Formula  Space group  Case  Functional  Theoretical band gap [eV]  measured
RbBe₂F₅  C2  -  HISS  10.50  -
Rb₂N₃I  P4/mbm  -  revM06  6.51  -
Rb2TeO4  I-42m  -  r2SCAN+D3(BJ)-ATM  3.72  -
rock salt CaO  -  applied [110]–[001] shear of +3.6%  WC  3.49  unstrained CaO (Fm-3m): band gap = 6.9 eV (direct, from optical data)
YScCu₂  P4/mmm  -  HSEsol  0.00  -
Ag₂CuVTe₄  P-42m  -  HISS  1.39  -
TaFeCoSi  F-43m  -  rVV10  0.00  -
alpha-SnS  -  -  B1WC  1.52  band gap = 1.1 eV (orthorhombic, approximate)
Hg2ZnSSe2  Imm2  on the lattice of Cd2ZnSSe2  HSE06  0.68  -
CdS  P42/mnm  -1.2% uniaxial strain along [110]  HSE06  2.01  unstrained CdS (phase not stated): band gap = 2.4 eV (bulk crystal)
NiAs-type BaO  -  -  r2SCAN  2.90  BaO (cubic, Fm-3m): band gap = 3.8 eV (300 K)
Ba₂CuAgN  P4/mmm  -  HSE06  0.00  -
tetragonal PdO  P4₂/mmc  +3% axial strain in the [001] direction  LDA  0.00  unstrained PdO (P42/mmc): optical gap = 0.6 eV (298 K, diffuse reflectance)
Ag₃Si  P6₃/mmc  -  HSE06  0.00  -
NaIrTe₂  P6₃/mmc  biaxially strained by +1.5% in the (0001) plane  PBEsol+SOC  0.20  -
HfTa2NbC4  P4/mmm  -  HSEsol  0.00  -
Cs2KZrOCl5  I4mm  -  RS-DDH  6.92  -
KNaPH  P3m1  -  HSE06  1.83  -
AuCd₂Ga  R3m  -  HSE06  0.00  -
Cs2PbBr4  C2/m  -  HSE06  3.72  -
MoSi2-type Ti₂Zn  -  -  PBEsol+DMFT  0.00  -
ilmenite-type ZnGeO3  R-3  +1.2% biaxial strain in the (0001) plane  MN15-L  3.19  -
Al₄NAs₂Bi  I-4  -  HSE06  0.30  -
ordered GaP₀.₂As₀.₈  I-4m2  -  r2SCAN  1.20  GaP0.2As0.8 (alloy, F-43m): band gap = 1.62 eV (300 K)